## Pd2 Si1 (space group P31m), neutral H interstitial (H_i), supercell size: 27 atoms
PBEsol results
max. displacement of host atoms: 0.201 Å

## Ga5 In1 N6 (space group Cm), neutral Ga vacancy (V_Ga) (site 5 of 5), supercell size: 36 atoms
PBEsol results
net spin magnetisation per cell: 2.998 μ_B
maximum site-projected spin moment: 0.428 μ_B

## CuPt-ordered InGaP2, Zn substitutional on Ga (Zn_Ga), x_Zn = 25%
r²SCAN results
computed widest gap in the density of states around E_F: 1.056 eV
computed E_gap (HOMO-LUMO): 0.000 eV
experimental value: undoped Ga0.5In0.5P (CuPt-ordered, R3m): band gap = 1.85 eV (298 K, ordered alloy, smallest gap observed)

## Cu9 Ni1 (space group P-6m2)
LDA results
D(E) averaged from about 0.4 eV below to about 0.4 eV above E_F: 0.451 states/eV per atom
maximum site-projected spin moment: 0.013 μ_B

## SnPb3O4 (space group I4mm), sheet, 1 layer
r²SCAN results
remark: doubtful
VBM depth below vacuum: 5.20 eV

## In2GaAl2P5 (space group R3m)
PBEsol results
E_form: -0.37 eV atom⁻¹

## Cu1 Mn1 Zn2 (110) (space group P4/mmm), 7.7 Å thin film
LDA results
remark: doubtful: it includes the strain energy of another functional's geometry
surface energy γ: 2.29 J/m^2

## Fe1 Ni1 Pt1 (11-20) (space group P3m1), 4.0 Å thin film
PBEsol results
D(E) averaged from about 0.2 eV below to about 0.2 eV above E_F: 1.136 states/eV per atom
DOS spin polarization near E_F: -60.54 %
maximum site-projected spin moment: 2.960 μ_B

## 3R-MoS2 (space group R3m), sheet, 5-layer
LDA results
remark: doubtful
VBM depth below vacuum: 5.20 eV
experimental value: MoS2 (2H monolayer, P63/mmc): ionisation energy = 6.02 eV (monolayer, UPS)

## SnSiC2 (space group I-42d), (110) surface, 6.7 Å film
rev-vdW-DF2 results
electron affinity: 4.78 eV

## Bi1 Ge1 Sb1 Se4 (space group R3m)
optB88-vdW results
remark: doubtful: it includes the strain energy of another functional's geometry
E_form: -0.29 eV atom⁻¹

## Sn3Ge6SeS5Te3 (space group P31m)
PBE results
E_form: -0.21 eV atom⁻¹

## Mo1 S1 Se1 (space group P-3m1), sheet, 1 layer thick
PBE+D3(BJ) results
remark: doubtful
VBM depth below vacuum: 5.97 eV

## cubic SrF2 (111), 6.8 Å thin film
PBEsol+D3(BJ) results
remark: doubtful: it includes the strain energy of another functional's geometry
surface energy γ: 0.59 J/m^2
experimental value: surface energy = 0.42 J/m² (single crystal, (111) face, cleavage)

## Ag2 O3 (space group Fdd2), neutral Ag vacancy (V_Ag), 30-site supercell, μ_Ag at the Ag-rich limit
PBE results
formation energy: 3.65 eV

## MnP-type NiSi (space group Pnma), Ga substituting for Si, 1 in 16
r²SCAN results
energy of substitution: 0.19 eV

## Al3 Ga2 In1 N6 (space group P3m1), neutral Ga vacancy (V_Ga) (site 1 of 2), vs. pure elements, 48 atoms/cell
PBE results
formation energy: 6.73 eV

## Cu1 Mg3 O4 (space group Pm-3m), neutral Cu vacancy (V_Cu), vs. pure elements, 32 atoms/cell
SCAN results
remark: doubtful: it includes the strain energy of another functional's geometry
formation energy: 0.56 eV

## monoclinic KO3Cl (010) (space group P2_1/m), 5.6 Å thin film
revTPSS results
computed electronic band gap: 5.91 eV
experimental value: bulk KO3Cl (P21/m): band gap = 8.0 eV (reflection and photoemission yield spectra)

## Cd1 S1 Se1 Zn1 (space group P3m1), neutral Cd self-interstitial (Cd_i), (0001) biaxial strain ε = +1% (indexed on the ordered crystal's axes), 36 atoms per cell
HSE06@PBE results
remark: doubtful: the step to a band edge, which was taken from another method's bands, may not hold here
computed E_gap (HOMO-LUMO): 0.840 eV

## In2 S1 Se1 (space group P6_3mc)
PBE+D3(BJ) results
unit cell dimension a: 3.955 Å
lattice parameter c: 16.49 Å
density: 5.064 g/cm^3
average nearest-neighbor distance: 2.598 Å
mean spacing of neighbouring layers: 8.246 Å

## B6 Ta2 V1 (space group R-3m), neutral B self-interstitial (B_i), vs. pure elements, 36 atoms/cell
MACE-MPA-0 (machine-learned potential) results
formation energy: 4.92 eV

## MgZnSiO4 (space group Imma), neutral O vacancy (next to 1 Mg, 1 Si and 2 Zn), 28-atom cell, from the pure elements
r²SCAN+D4 results
formation energy: 5.72 eV

## beta-SiC, neutral Si-on-C antisite defect (Si_C), supercell size: 54 atoms
HSE06@PBE results
computed widest gap in the density of states around E_F: 1.496 eV
computed E_gap (HOMO-LUMO): 1.496 eV
experimental value: undoped SiC (cubic, F-43m): band gap = 2.39 eV (300 K)